crystal, symmetry, system, theory, remark, result, lab value
HfZrN2Br2, -, 2D form, PBEsol, -, calculated lowest direct bandgap 2.129 eV, -
trigonal Ga4SeS3, P3m1, "-2.4% (0001) biaxial strain, out-of-plane dimension fixed", GW (G0W0@PBE), -, calculated lowest direct bandgap 2.990 eV, -
hexagonal WCu5, P6_322, -, r2SCAN, -, a 4.467 Å; lattice constant c 8.578 Å; density ρ 11.23 g/cm³; average nearest-neighbor distance ⟨dNN⟩ 2.565 Å, -
monoclinic W3Ru, P2/m, -, PBE, -, density ρ 17.35 g/cm³; average nearest-neighbor distance ⟨dNN⟩ 2.704 Å; a 2.753 Å; length of lattice vector b 4.428 Å; lattice constant c 5.211 Å; conventional unit cell angle β 100.4 deg, -
monoclinic Hf5S6Se2Te2, Cm, -, PBE+D3(BJ), -, d_min(Hf–first shell) 2.507 Å; longest Hf bond length in the first coordination shell 2.895 Å, -
B2 YZn, Pm-3m, -, PET-OMAD-S (machine-learned potential), -, average volume per atom 21.8 Å³ per atom, volume = 22.56 Å³/atom (diffraction)
tetragonal PbHgSSe, P4/mmm, -, AM05, -, average volume per atom 24.5 Å³ per atom, -
monoclinic Sn2Ge3Si3, Cm, -, PBEsol, -, a 13.53 Å; length of lattice vector b 4.100 Å; lattice constant c 7.125 Å; density ρ 4.603 g/cm³; average nearest-neighbor distance ⟨dNN⟩ 2.439 Å; conventional unit cell angle β 100.0 deg, -
monoclinic InGaPAs, Pm, "+2.4% (100) biaxial strain, out-of-plane dimension fixed", LDA, -, total energy per atom referenced to zero strain 12.56 meV/atom; half-trace of the in-plane stress tensor (compression negative) 3.481 GPa, -
tetragonal TaAlN, P4/nmm, -, PBE, -, DOS within ~0.2 eV of EF 0.380 states/eV per atom, -
cubic silicon(IV) oxide (SiO2), P2_13, -, PBE, without LO-TO splitting, top zone-centre optical mode 1205 cm^-1, SiO2 (P42/mnm): highest zone-centre phonon = 966.2 cm⁻¹ (Raman)
hexagonal AlB5As6, P-6m2, -, PBE+D3(BJ), -, me* 0.41 m0, -
trigonal TiSnS4, P-3m1, -, PBE+D3(BJ), -, density ρ 3.982 g/cm³; average nearest-neighbor distance ⟨dNN⟩ 2.498 Å; a 3.533 Å; lattice constant c 11.37 Å; mean distance between the titanium site and the 6 closest atoms 2.450 Å, -
L10 FePt, P4/mmm, -0.5% biaxial strain in the (001) plane, SevenNet-0 (machine-learned potential), -, total energy per atom referenced to zero strain 0.544 meV/atom; half-trace of the in-plane stress tensor (compression negative) -1.264 GPa, -
Y2Ga2AlN5, R-3m, -, MACE-MPA-0 (machine-learned potential), without LO-TO splitting, top zone-centre optical mode 618 cm^-1, -
hexagonal LuCuSn, P6_3mc, (10-10) plane strained biaxially by +0.8%, PBE+rVV10L, -, DOS within ~0.2 eV of EF 0.153 states/eV per atom, -